{"compound": "Pt3Se2", "space_group": "R32", "method": "r²SCAN", "formation energy [eV/atom]": -0.1}
{"compound": "Zn2TlI5", "space_group": "No. 5", "method": "LDA", "electron effective mass [m0]": 0.84}
{"compound": "theta-CuAl2", "space_group": "No. 140", "system": "[100] axis strained uniaxially by -1.5%", "method": "PBEsol", "electronic density of states near the Fermi level (within about 0.2 eV) [states/eV per atom]": 0.343, "strain energy per atom [meV/atom]": 1.585, "applied uniaxial stress (σ > 0 for tension) [GPa]": -2.236}
{"compound": "IrCo2Ni8", "space_group": "C2/m", "system": "-3% uniaxial strain along [010], other dimensions held", "method": "r²SCAN", "total magnetic moment per atom [Bohr magnetons per atom]": 0.9}
{"compound": "La3Ni2Ge2", "space_group": "Immm", "method": "PET-OMat-S (machine-learned potential)", "remark": "without LO-TO splitting", "top zone-centre optical mode [cm-1]": 208}
{"compound": "TaW3Se8", "space_group": "P-6m2", "method": "r2SCAN+D3(BJ)", "electronic density of states near the Fermi level (within about 0.4 eV) [states/eV per atom]": 0.200}
{"compound": "ordered Cs0.5K0.25Rb0.25Mg0.5Cd0.5Sb", "space_group": "No. 42", "system": "[100] axis strained uniaxially by -1.2%", "method": "TASK", "electron effective mass [m0]": 0.23}
{"compound": "Ga4Al4P5As3", "space_group": "Pmm2", "system": "at 2 GPa", "method": "HSE06", "calculated minimum direct band gap [eV]": 2.171, "median photon energy of the optical transitions [eV]": 5.343}
{"compound": "Mg5Pb2S4Se3", "space_group": "No. 160", "system": "same cell size and shape as Hg2Mg5S4Se3", "method": "MS1", "hole effective mass (harmonic mean over directions) [m0]": 1.545}
{"compound": "Au2Pt9Cr", "space_group": "No. 123", "method": "r²SCAN", "remark": "doubtful", "bulk elastic modulus [GPa]": 238}
{"compound": "Co", "space_group": "Fm-3m", "method": "MACE-MPA-0 (machine-learned potential)", "Voigt–Reuss–Hill shear modulus [GPa]": 105.5, "Young's modulus (Voigt–Reuss–Hill average) [GPa]": 270.4, "C11 [GPa]": 292.7, "C12 [GPa]": 162.9, "C44 [GPa]": 146.1, "Poisson's ratio (Hill)": 0.281, "measured": "Young's modulus 199.7 GPa (β (fcc), 298 K), C11 225 GPa (298 K), C12 160 GPa (298 K), C44 92 GPa (298 K), Poisson's ratio 0.337 (β (fcc), 298 K); Co (P63/mmc): shear modulus 77.47 GPa (polycrystal, averaged literature data, extrapolated to 0 K with empirical linear temperature law)"}
{"compound": "ordered In0.75Ga0.25Se0.75S0.25", "space_group": "No. 160", "method": "LDA", "electron effective mass [m0]": 0.08}
{"compound": "Na2ScBiSe2S2", "space_group": "P2/m", "method": "HSE06", "electron effective mass [m0]": 0.40}
{"compound": "Be2F3I", "space_group": "No. 8", "system": "[010] axis strained uniaxially by +1%", "method": "mBEEF", "calculated minimum direct band gap [eV]": 5.562}
{"compound": "Ru4Y3Sb", "space_group": "No. 166", "method": "SevenNet-0 (machine-learned potential)", "C44 [GPa]": 33.44, "Poisson's ratio (Hill)": 0.385, "longitudinal sound velocity vl (polycrystalline) [km s⁻¹]": 4.480, "polycrystalline transverse sound velocity [km s⁻¹]": 1.935, "elastic-constant Debye temperature TD [K]": 244.2}
{"compound": "TaP", "space_group": "No. 109", "system": "biaxially strained by +3% in the (100) plane", "method": "r²SCAN", "remark": "doubtful: two programs disagree under PBEsol", "extinction coefficient κ (λ = 589 nm)": 2.336}